Crystal & Space group & Case & experiment & Functional & Remark & Result \\
\hline
Al5Sb4Bi & I-4m2 & - & - & PBEsol & - & theoretical smallest direct gap 0.828 eV \\
NiPtIr2Ge4 & Pm & - & - & r2SCAN & - & density of states within about 0.2 eV of the Fermi level 0.190 states/eV per atom \\
WNb & Pm-3m & on the lattice of WMo & - & MACE-MPA-0 (machine-learned potential) & without LO-TO splitting & highest zone-center phonon frequency 252 cm-1 \\
zinc-blende gallium nitride & F-43m & - & Knoop hardness 1830 kgf/mm² (zincblende); GaN (P63mc): Poisson's ratio 0.23 (biaxial strain, survey of literature data, x-ray lattice strain), transverse speed of sound 4.444 km/s (single crystal, average of measured single-crystal elastic constants); GaN (wurtzite, P63mc): longitudinal speed of sound 8 km/s, Debye temperature 600 K & vdW-DF-cx & - & Poisson's ratio (Hill average) 0.263; Vickers hardness (empirical estimate) 15.85 GPa; longitudinal speed of sound in a polycrystal 7.321 km/s; transverse speed of sound in a polycrystal 4.154 km/s; elastic Debye temperature 610.5 K \\
HgZnSeTe & R3m & - & - & PBE & doubtful & shear modulus (Hill average) 14.58 GPa; Young's modulus (Hill average) 39.09 GPa; elastic constant C11 58.96 GPa; elastic constant C12 31.07 GPa; elastic constant C13 27.84 GPa; elastic constant C33 78.36 GPa \\
ZnCdSi2O6 & C2/c & - & - & HSE06@PBE & - & theoretical band gap 4.6 eV \\
Al2GaScN4 & Pm & - & - & PBEsol & - & theoretical band gap 3.2 eV \\
Ti4Pb2O9F2 & C2/m & - & band gap 3.0 eV (powder, UV-visible diffuse reflectance) & GLLB-SC & - & theoretical band gap 4.1 eV \\
3C-gallium phosphide & - & - & highest zone-centre phonon 366 cm⁻¹ (300 K, infrared reflectivity) & PBEsol+D3(BJ) & without LO-TO splitting & highest zone-center phonon frequency 368 cm-1 \\
AlAuS2 & R3m & - & - & PBEsol & - & density of states within about 0.2 eV of the Fermi level 0.147 states/eV per atom \\
Mo2W2SeS7 & Cm & +3% biaxial strain in the (100) plane & - & PET-OMat-S+D3(BJ) (machine-learned potential) & - & volume 19 Å³/atom \\
ScNbSi2 & Pmc21 & -0.5% biaxial strain in the (001) plane & - & LDA & - & density of states within about 0.2 eV of the Fermi level 0.267 states/eV per atom \\
tin selenide (SnSe) & Cmcm & -0.5% uniaxial strain along [100] & - & rVV10 & - & longest distance from Se to its first shell of neighbours 3.067 Å; mean transverse strain 0.127 % \\
TiGe2O6 & C2 & +3% uniaxial strain along [001] & - & HSE03 & - & theoretical smallest direct gap 5.727 eV \\
alumotantite (aluminum tantalate) & - & -3% biaxial strain in the (100) plane & - & PBE & - & mean electron effective mass 0.92 m_e \\
PtMn3 & P63/mmc & +4.5% uniaxial strain along [1-100], other dimensions held & - & revPBE & doubtful: it includes the strain energy of another functional's geometry & energy relative to the unstrained cell -30.95 meV/atom \\
rhombohedral lanthanum gallate & R-3c & - & - & PBE & - & mean electron effective mass 0.47 m_e \\
Sc2Ba3O6 & I4/mmm & - & - & LDA & - & hole mass (harmonic mean over directions) 1.314 m_e \\
Heusler InAu2Y & Fm-3m & - & - & MS2 & doubtful: it includes the strain energy of another functional's geometry & formation energy -0.8 eV/atom \\
PdRb2F6 & Fm-3m & - & volume 17.48 Å³/atom (diffraction) & rev-vdW-DF2 & - & volume 18 Å³/atom \\
ScFeLa2O6 & P4/mmm & - & - & PBE & doubtful & net magnetic moment 0.2 μB/atom \\
Ni6RhEr4P6 & Im-3m & - & - & PBE & - & formation energy -1.0 eV/atom \\
Ni2PdPtSi4 & Pm & - & - & RPBE & - & formation energy -0.5 eV/atom \\
Ga4ZnCdO8 & F-43m & - & - & PBEsol & - & Poisson's ratio (Hill average) 0.339; longitudinal speed of sound in a polycrystal 6.465 km/s; transverse speed of sound in a polycrystal 3.194 km/s; elastic Debye temperature 480.3 K \\
Nb2AsP & Pc & -1.5% uniaxial strain along [100] & - & PBEsol & - & energy relative to the unstrained cell 4.589 meV/atom; uniaxial stress, positive in tension -5.779 GPa \\
zinc-blende aluminum phosphide & F-43m & - & zone-centre TO phonon 54.5 meV (zincblende) & r2SCAN & without LO-TO splitting & highest zone-center phonon frequency 439 cm-1 \\
ScCo4Si & P-6m2 & - & - & PBE & - & volume 13 Å³/atom \\
Sn3GeSi2N8 & Pm & -2% uniaxial strain along [001] & - & PBE & - & lattice constant a 8.265 Å; lattice constant b 3.209 Å; lattice constant c 8.176 Å; density 5.154 g/cm³; mean distance to the nearest neighbour 1.852 Å; shortest distance from Ge to its first shell of neighbours 1.826 Å \\
PbHfSr2O6 & I4/m & on the lattice of Sr2HfSnO6 & - & r2SCAN & doubtful & hole mass (harmonic mean over directions) 1.129 m_e \\
B1 lead telluride & - & -2.4% uniaxial strain along [001] & unstrained PbTe (Fm-3m): volume 33.61 Å³/atom (298 K, diffraction) & PBE & - & volume 35 Å³/atom \\
AlScAs2 & P4/mmm & - & - & r2SCAN & - & volume 20 Å³/atom \\
Zn3MgS2Se2 & P3m1 & -1.5% uniaxial strain along [0001] & - & HSE06 & - & theoretical band gap 2.6 eV \\